Simulation summary

compound, space group, case, method, remark, highest-frequency Γ mode without LO–TO splitting [cm⁻¹], measured
KAg2PS4, I-42m, -, DFT (LDA), without LO-TO splitting, 529, -
vacancy-ordered double perovskite cesium hexabromopalladate, Fm-3m, -, DFT (PBEsol), without LO-TO splitting, 256, "highest zone-centre phonon 255 cm⁻¹ (powder, far-infrared ATR peak)"
Ta6CP5, P2/m, -, SevenNet-l3i5 (machine-learned potential), without LO-TO splitting, 606, -
GeBiInTe4, -, two-dimensional crystal, DFT (LDA), without LO-TO splitting, 166, -
L12 ScGa3, Pm-3m, -, DFT (LDA), without LO-TO splitting, 262, -
GeAsSe, -, "two-dimensional crystal, -1% in-plane uniaxial strain perpendicular to the shortest lattice vector", DFT (PBE), without LO-TO splitting, 315, -
WMoTe4, -, "two-dimensional crystal, strained -0.8% along both in-plane axes", DFT (r2SCAN), without LO-TO splitting, 286, -
KF, Fm-3m, -, r2SCAN+D3(BJ)-ATM, without LO-TO splitting, 201, highest zone-centre phonon 185.8 cm⁻¹
NaSb, P4/mmm, -1% (001) biaxial strain, DFT (PBEsol), without LO-TO splitting, 186, -
TaPbS2, P63/mmc, -, PET-MAD-S 1.6 (machine-learned potential), without LO-TO splitting, 371, -
Ir8Ge3Si, Pmm2, -, MACE-MPA-0 (machine-learned potential), without LO-TO splitting, 353, -
rock-salt titanium mononitride, -, "ε_[001] = +2%, uniaxial", DFT (PBEsol), without LO-TO splitting, 540, -
HgCd2STe2, P3m1, -, DFT (PBE), without LO-TO splitting, 244, -
FePt2Au, P4/mmm, -, EAM (force field), not the ground state; without LO-TO splitting, 197, -
GeSnO4, P21/c, -0.8% biaxial strain in the (001) plane, DFT (PBE), without LO-TO splitting, 753, -
tin(IV) sulfide (SnS2), Fd-3m, -, PET-OMat-S (machine-learned potential), without LO-TO splitting, 306, "SnS2 (P-3m1): highest zone-centre phonon 339 cm⁻¹ (single crystal, room-temperature far-infrared reflectivity)"
cubic strontium titanium oxide, -, at 4 GPa, PET-MAD-S 1.6 (machine-learned potential), without LO-TO splitting, 544, "SrTiO3 (cubic perovskite, Pm-3m) at ambient pressure: highest zone-centre phonon 546 cm⁻¹ (earlier experimental reports)"
cubic perovskite SrNbO3, Pm-3m, "ε_[110] = -1%, uniaxial", DFT (PBE), without LO-TO splitting, 593, -
LaLuO3, P21/m, -, MACE-MPA-0 (machine-learned potential), without LO-TO splitting, 529, -
Co2PF, R-3m, -, PET-OMAD-S (machine-learned potential), without LO-TO splitting, 497, -
CdHgTe2, P3m1, -, PW91, without LO-TO splitting, 145, -
cinnabar mercuric telluride, -, "+2.25% (0001) biaxial strain, out-of-plane dimension fixed", PET-MAD-S 1.6 (machine-learned potential), without LO-TO splitting, 182, "HgTe (zinc blende, F-43m): highest zone-centre phonon 116 cm⁻¹ (film, 1.5 K, resonant Raman scattering)"
VSnS4, P3m1, -, MACE-MPA-0+D3(BJ) (machine-learned potential), without LO-TO splitting, 361, -
LiBeBi, P4/nmm, -, WC, doubtful; without LO-TO splitting, 529, -